DFT results

[DFT (LDA)] luzonite-type In3GaAs4 [P-43m], neutral In vacancy, 32-atom cell, from the pure elements: formation energy = 3.3 eV
[PW91] tetragonal RuPb2 [P42/mnm, No. 136], (100) surface plane, 10.1 Å thin film (remark: doubtful: it includes the strain energy of another functional's geometry): surface energy = 0.9 J/m²
[DFT-PBE] Co2Ni2Cu, film, in (001) orientation,, roughly 12 angstroms thick, using the ordered phase's crystallographic axes, outermost cobalt atoms replaced by ruthenium: net magnetic moment = 0.6 μB per atom
[DFT-PBE] HfO2, film, in (100) orientation,, approximately 10 Å thick, with Se on the outermost O sites: ionization potential = 5.6 eV
[MACE-MPA-0 (machine-learned potential)] Ge2ZrTiO8 [P2/m]: formation energy = -2.5 eV per atom
[DFT-r2SCAN] monoclinic HfTi2Co3Ge2Si [Pm, No. 6] (remark: doubtful: it includes the strain energy of another functional's geometry): formation energy = -0.6 eV per atom
[DFT-PBE] Sc2PCl3 [P4/mmm], Pb substituting for Sc, 1 in 8 (remark: doubtful): density of states within about 0.4 eV of the Fermi level = 0.336 states/eV per atom
[PET-OMAD-S (machine-learned potential)] ordered Sb2Se0.5S2.5, ultrathin sheet (remark: doubtful: the cell and its end members may not have kept one structure): energy of mixing from Sb2S3 and Sb2Se3 as such sheets = 2.642 meV/atom
[DFT-r2SCAN] delafossite CuInO2 [R-3m], Co substituting for In, 1 in 7: net spin moment of the cell = 4 μB, largest spin moment on one atom = 2.884 μB
[DFT-PBEsol] orthorhombic K2FCl [Pma2, No. 28] (remark: doubtful): hole mass (harmonic mean over directions) = 5.573 m_e
[DFT-PBE] rhombohedral Ga3Al2P4As [R3m, No. 160]: formation energy = -0.5 eV per atom
[DFT-PBEsol] monoclinic SrHfZnCd3Sb4 [Pm, No. 6]: density = 7.529 g/cm³, mean distance to the nearest neighbour = 2.874 Å, lattice constant a = 7.038 Å, lattice constant b = 4.971 Å, lattice constant c = 7.287 Å, β of the conventional cell = 91.01 °
[PET-OMAD-S (machine-learned potential)] TiPdSi2 [Pmc21], (010) surface, 9.5 Å film: surface energy = 1.5 J/m²
[DFT-PBE] orthorhombic FePtNi2 [Pmmm, No. 47], (110) surface plane, 8.5 Å thin film: calculated band gap = 0.0 eV
[PW91] orthorhombic Ti3VSi8 [C222, No. 21]: density of states within about 0.4 eV of the Fermi level = 0.315 states/eV per atom
[PBEsol+D3] α-BeCl2: formation energy = -1.5 eV per atom [measured: formation enthalpy = -490.8 kJ/mol (orthorhombic, 298 K)]
[DFT (LDA)] monoclinic Ga8P3As3Sb2 [Pm, No. 6], point defect Vac_Ga⁰ (site 6 of 8), pure-element reservoirs, 32-atom supercell (remark: doubtful: it includes the strain energy of another functional's geometry): formation energy = 2.6 eV
[PBE+D3(BJ)] hexagonal KCaCO3F [P-6m2, No. 187], (11-20) surface plane, 5.1 Å thin film: surface energy = 0.7 J/m²
[DFT-PBEsol] Rh, (111) surface plane, 6.5 Å thin film: work function = 5.2 eV [measured: work function = 5.46 eV (single crystal, (111) face, recommended value from a review of measurements)]
[HSE06@PBE] rhombohedral Ag3AuS2 [R32, No. 155]: calculated band gap = 1.9 eV
[DFT-PBEsol] hexagonal HfFeGe [P-62m, No. 189], (10-10) surface plane, 5.6 Å thin film (remark: doubtful): largest spin moment on one atom = 2.018 μB
[rev-vdW-DF2] 1T-TiS2, vanadium at the Ti position, +1% biaxial strain in the (0001) plane, 1/9 doping (remark: doubtful: the moment doesn't fit the electron count, so bands are partly filled on this k-mesh): net spin moment of the cell = 0.777 μB, largest spin moment on one atom = 0.720 μB
[PBE+D3(BJ)] hexagonal ordered Mo0.5W0.5S2 [P-6m2, No. 187], point defect W_Mo⁰, 24-atom host supercell: mean outward shift of the defect site's first shell of neighbours = 0.002 Å, largest shift of a host atom = 0.005 Å
[DFT-PBEsol] monoclinic Zr3TiPt4Si4 [Pm, No. 6], point defect Si_Pt⁰ (site 1 of 4), pure-element reservoirs, 24-atom supercell: formation energy = 2.1 eV
[PBE+U] Mg2Ti3O8 [C2/m], (100) surface, 14.6 Å film: ionization potential = 5.7 eV
[r2SCAN+D4+SOC] tetragonal SrFI [P4/nmm, No. 129], ultrathin sheet, 2L: hole mass (harmonic mean over directions) = 0.662 m_e
[LDA (VWN)] tetragonal RuCoAl2 [P4/mmm, No. 123], (110) surface plane, 4.1 Å thin film: density of states within about 0.2 eV of the Fermi level = 1.510 states/eV per atom
[DFT-r2SCAN] hcp Os, point defect H_i⁰, 36-atom host supercell: largest shift of a host atom = 0.037 Å
[DFT-PBE] monoclinic Ir2B3 [C2/m, No. 12], (100) surface plane, 10.5 Å thin film: surface energy = 1.3 J/m²
[WC] Ni: net magnetic moment = 0.7 μB per atom [measured: saturation moment per atom = 0.606 μB (fcc, 0 K)]
[DFT-PBEsol] monoclinic InGa3AsPSb2 [Cm, No. 8] (remark: doubtful): elastic Debye temperature = 275.5 K
[AM05] monoclinic MgCd2Hg3S6 [Cm, No. 8], point defect O_i⁰, 36-atom host supercell: calculated widest gap near the Fermi level = 0.268 eV, calculated gap between filled and empty levels = 0.268 eV